Cu<sub>3</sub>In<sub>2</sub>GaO<sub>6</sub> in C2/m, monoclinic / PBEsol / average nearest-neighbor distance at the 6-coordinate Ga site: 2.027 angstrom
Zr3TiO6Se2 in Pm, at 12 GPa / r²SCAN / orientationally averaged effective hole mass (harmonic average): 0.565 m_e
MgSr<sub>2</sub>TeO<sub>6</sub> in P4/mmm, tetragonal / r²SCAN / heat of formation: -2.30 eV atom⁻¹
8H-silicon carbide, +1.5% biaxial strain in the (0001) plane, other dimensions held / PBE+D2 / calculated bandgap: 1.74 eV [observed: unstrained SiC (8-layer polytype, P63mc): band gap 2.8 eV (optical)]
CsBiO<sub>3</sub> in Pm-3m, cubic, -0.8% uniaxial strain along [001] / PBEsol (remark: doubtful) / mean density of states in a window of roughly ±0.2 eV centred on E<sub>F</sub>: 0.599 states/eV per atom
MnFe<sub>5</sub> in P-3m1, trigonal, +1.5% biaxial strain in the (0001) plane / MACE-MPA-0 (machine-learned potential) / strain energy E<sub>s</sub>: 5.466 meV per atom / average in-plane stress (tensile positive): 5.012 GPa
ordered Sn<sub>0.75</sub>Si<sub>0.25</sub>O<sub>2</sub> in Cmmm, orthorhombic, +3% uniaxial strain along [001], other dimensions held / GLLB-SC / conduction-band effective mass: 0.24 m_e
Ge<sub>3</sub>C in P6<sub>3</sub>mc, hexagonal / PBEsol / cell volume per atom: 17.1 Å³/atom
Sn<sub>2</sub>PbSi in P3m1, trigonal / PET-MAD-S 1.6 (machine-learned potential) (remark: without LO-TO splitting) / highest-frequency Γ mode without LO–TO splitting: 312 cm-1
ordered Ga<sub>0.25</sub>Al<sub>0.75</sub>P in Pmm2, orthorhombic / MACE-MPA-0 (machine-learned potential) (remark: doubtful: it relaxed to a cell whose proportions differ from the given one's by over 8%) / cell volume per atom: 19.6 Å³/atom
TlLuS<sub>2</sub> in R-3m, rhombohedral, +2% uniaxial strain along [0001] / MACE-MPA-0 (machine-learned potential) / strain energy E<sub>s</sub>: 2.176 meV per atom / uniaxial stress (tension positive): 1.350 GPa
TiNbMo2 in C2/m, +1.5% shear strain between [001] and [010] / LDA / mean density of states in a window of roughly ±0.2 eV centred on E<sub>F</sub>: 1.061 states/eV per atom / avg. Fermi velocity v<sub>F</sub>: 4.790 10⁵ m/s / strain energy E<sub>s</sub>: 0.891 meV per atom / τ<sub>shear</sub>: 1.214 GPa
ordered Zr<sub>0.5</sub>Ti<sub>0.5</sub>O<sub>2</sub> in I-4m2, tetragonal / PBEsol / conduction-band effective mass: 0.73 m_e
gallium nitride / r2SCAN+D3(BJ)-ATM / cell volume per atom: 11.3 Å³/atom [observed: volume 11.52 Å³/atom (diffraction)]
ordered W<sub>0.5</sub>Mo<sub>0.5</sub>Te<sub>2</sub>, isolated sheet / r²SCAN / valence band maximum below the vacuum level: 4.96 eV
Au<sub>2</sub>AgIn<sub>2</sub> in P3m1, trigonal, at 4 GPa / LDA / calculated bandgap: 0.00 eV
ordered In<sub>0.5</sub>Ga<sub>0.5</sub>N in P-4m2, tetragonal, +3% uniaxial strain along [001] / PBEsol / cell volume per atom: 13.4 Å³/atom
Cd<sub>3</sub>SeTe<sub>2</sub> in P3m1, trigonal, -3.6% uniaxial strain along [0001] / GW (G0W0 from PBE) / calculated direct gap E<sub>g</sub>,dir: 1.024 eV
BaSrSnZrO6 in Pmmm / PBE (remark: doubtful: it includes the strain energy of another functional's geometry) / heat of formation: -2.66 eV atom⁻¹
Ni<sub>3</sub>Sn<sub>2</sub>Bi<sub>2</sub> in C2/m, monoclinic, +1.5% biaxial strain in the (001) plane, other dimensions held / LDA / mean density of states in a window of roughly ±0.2 eV centred on E<sub>F</sub>: 0.479 states/eV per atom / strain energy E<sub>s</sub>: 6.438 meV per atom / average in-plane stress (tensile positive): 3.364 GPa
Mo<sub>6</sub>CoAg in Pm-3, cubic, +1.6% biaxial strain in the (001) plane / r2SCAN+rVV10 / mean density of states in a window of roughly ±0.2 eV centred on E<sub>F</sub>: 0.814 states/eV per atom / spin polarization near the Fermi level: -14.30 % / largest local magnetic moment (spin contribution): 1.822 Bohr magnetons
TiTaN<sub>2</sub> in I4<sub>1</sub>/amd, tetragonal / PBE / frequency of the lowest Γ-point optical mode (negative values denote imaginary frequencies): 106.1 cm-1
Cu6Ir3Pt in P-6m2 / AM05 / calculated bandgap: 0.00 eV
AlBNAs in P3m1, trigonal, at 5 GPa / HSE06@PBE / calculated direct gap E<sub>g</sub>,dir: 1.189 eV
strontium hafnate in Pnma, orthorhombic / HSE06@PBE / calculated bandgap: 6.01 eV [observed: SrHfO3 (Pnma): band gap 6.1 eV (film, spectroscopic ellipsometry)]
rocksalt hafnium nitride / optB88-vdW / c<sub>44</sub>: 118.3 GPa / VRH Poisson's ratio: 0.258 / polycrystalline longitudinal sound velocity: 5.970 km/s / transverse wave speed c<sub>T</sub> in a polycrystalline solid: 3.411 km/s / Θ<sub>D</sub> (elastic): 497.8 K [observed: C44 150 GPa (rock salt), Poisson's ratio 0.25 (cubic), Debye temperature 421 K (B1, calorimetric, computed per mole of metal atoms, not per mole of all atoms, low-temperature specific heat)]
Hg<sub>2</sub>Au<sub>2</sub>O<sub>5</sub> in P-3m1, trigonal / PBE+D3 / calculated bandgap: 0.00 eV
YGaAl<sub>2</sub>N<sub>4</sub> in Cm, monoclinic / r2SCAN+rVV10 (remark: doubtful: it includes the strain energy of another functional's geometry) / heat of formation: -1.30 eV atom⁻¹
ordered Ga<sub>0.5</sub>Al<sub>0.5</sub>N in P3m1, trigonal, +2% biaxial strain in the (11-20) plane / PBEsol (remark: without LO-TO splitting) / highest-frequency Γ mode without LO–TO splitting: 669 cm-1
Zr<sub>6</sub>Au<sub>2</sub>Cu in C2/m, monoclinic / PBE / minimum distance from Zr to its nearest neighbors: 2.936 angstrom / maximum distance from Zr to its first-shell neighbors: 3.319 angstrom
ZrAl3-type Pd<sub>3</sub>Tl in I4/mmm, tetragonal, +0.5% biaxial strain in the (110) plane / PET-OMAD-S (machine-learned potential) / strain energy E<sub>s</sub>: 0.456 meV per atom / average in-plane stress (tensile positive): 0.911 GPa
BaBiO<sub>2</sub>Cl in Cmcm, orthorhombic, on the lattice of PbBiO2Cl / LDA / polycrystalline shear modulus in the Voigt-Reuss-Hill approximation: 29.74 GPa / E<sub>Hill</sub>: 80.10 GPa